Simulation summary

[hybrid DFT (HSE06)] Co5CuIn6 in No. 65 (remark: doubtful): formation energy per atom = 0.04 eV/atom
[DFT (PBEsol)] SrGa2P2 in No. 194, same cell size and shape as SrAl2P2: median optical excitation energy = 3.381 eV
[DFT (r2SCAN)] Mn3PO7 in No. 160: net spin moment = 1.09 μ_B/atom
[r2SCANh] spinel nickel orthogermanate, +3% uniaxial deformation along [110]: calculated E_gap = 3.31 eV
[hybrid DFT (HSE06)] CoFe5 in Amm2, on the lattice of CoNi5: electronic density of states near the Fermi level (within about 0.2 eV) = 0.429 states/eV per atom, spin polarization near E_F = -53.96 %, highest spin magnetic moment among all atomic sites = 2.987 μB
[DFT (r2SCAN)] LiAlZr2O6 in Pmm2 (remark: doubtful): directionally averaged hole effective mass (harmonic mean) = 1.809 m₀
[DFT (r2SCAN)] TiPd2Ag4 in C2/m, -1% uniaxial strain along [010]: calculated E_gap = 0.00 eV
[HSEsol] Hf6CdBi2 in P-62m: mean atomic volume = 22.1 Å³/atom
[PET-OMat-S (machine-learned potential)] AuAg2Sn4 in No. 12, under biaxial strain of -1.5% in the (001) plane: strain energy E_s = 1.720 meV atom⁻¹, avg. in-plane stress (+ = tension) = -0.780 GPa
[DFT (r2SCAN)] Pb2Sn2MgCdS6 in No. 5: calculated direct band gap = 0.820 eV
[DFT (PBEsol)] Hf3ZrO8 in No. 115: effective mass of electrons = 0.93 m₀
[MACE-MPA-0+D3(BJ) (machine-learned potential)] C14H10Cl4FeO2S7 in No. 2 (remark: without LO-TO splitting): top zone-centre optical mode = 3115 cm-1
[mBJ] PbCd4S5 in No. 44: directionally averaged hole effective mass (harmonic mean) = 2.551 m₀
[DFT (LDA)] YZnIn in No. 12 (remark: doubtful: it includes the strain energy of another functional's geometry): formation energy per atom = -0.52 eV/atom
[DFT (r2SCAN)] CrHf2NbN4 in No. 119: mean atomic volume = 10.9 Å³/atom
[SCAN] PbSn2Te3 in No. 164 (remark: doubtful: it includes the strain energy of another functional's geometry): formation energy per atom = -0.26 eV/atom
[BEEF-vdW] Hf2ZrTi3Sn3 in Amm2: formation energy per atom = -0.33 eV/atom
[vdW-DF-C09] CuNiO2 in No. 166, same cell size and shape as CuFeO2 (remark: doubtful: a control may not isolate what it is meant to, or may not be quite as described): electronic density of states near the Fermi level (within about 0.2 eV) = 0.605 states/eV per atom, average v_F = 2.162 10⁵ m/s, spin polarization near E_F = 76.04 %, highest spin magnetic moment among all atomic sites = 0.726 μB
[r2SCAN+D3(BJ)] GaAsO3 in No. 160: directionally averaged hole effective mass (harmonic mean) = 1.600 m₀
[HSE06+D3(BJ)] InTe2 in No. 164: electronic density of states near the Fermi level (within about 0.2 eV) = 0.431 states/eV per atom, average v_F = 9.290 10⁵ m/s, relative energy E_rel (reference: Cmcm structure) = 52.88 meV atom⁻¹
[MS-B86bl] BaTa2Se2S4 in Cm: effective mass of electrons = 0.95 m₀
[MACE-MPA-0 (machine-learned potential)] hexagonal chromium heminitride: mean atomic volume = 9.3 Å³/atom [measured: volume = 9.97 Å³/atom (diffraction)]
[SevenNet-0+D3(BJ) (machine-learned potential)] Cs2MgCoAg2S4 in No. 21 (remark: without LO-TO splitting): top zone-centre optical mode = 306 cm-1
[DFT (PBEsol)] Mg5ZnSe3Te3 in P3m1, +0.75% biaxial strain in the (11-20) plane: effective mass of electrons = 0.17 m₀
[WC] CaCuSb in No. 194 (remark: doubtful: it includes the strain energy of another functional's geometry): formation energy per atom = -0.70 eV/atom
[PBEsol+DMFT] Mn2IrCo2PdGa2 in P-4m2, at 8 GPa: largest persistent d-electron local moment in the paramagnet = 3.597 μB, max. d-shell μ_inst = 3.750 μB
[optB86b-vdW] CaLaAuGa in No. 216: electronic density of states near the Fermi level (within about 0.2 eV) = 0.652 states/eV per atom, average v_F = 4.686 10⁵ m/s
[MACE-MPA-0 (machine-learned potential)] plumbic oxide in No. 141: ΔE relative to the rutile structure = 56.31 meV atom⁻¹
[HSEsol] B20 PtAl in No. 198: mean atomic volume = 14.2 Å³/atom
[hybrid DFT (HSE06)] Cs3NbO4 in Imm2, -0.75% biaxial strain in the (001) plane: calculated E_gap = 4.79 eV
[DFT (r2SCAN)] Ba4Sn3Ge9 in No. 8, -0.8% uniaxial deformation along [001]: electronic density of states near the Fermi level (within about 0.4 eV) = 0.385 states/eV per atom, strain energy E_s = 0.317 meV atom⁻¹, tension-positive uniaxial stress = -0.517 GPa
[DFT (PBEsol)] HfVO4 in No. 109, +0.5% uniaxial deformation along [100]: mean atomic volume = 11.0 Å³/atom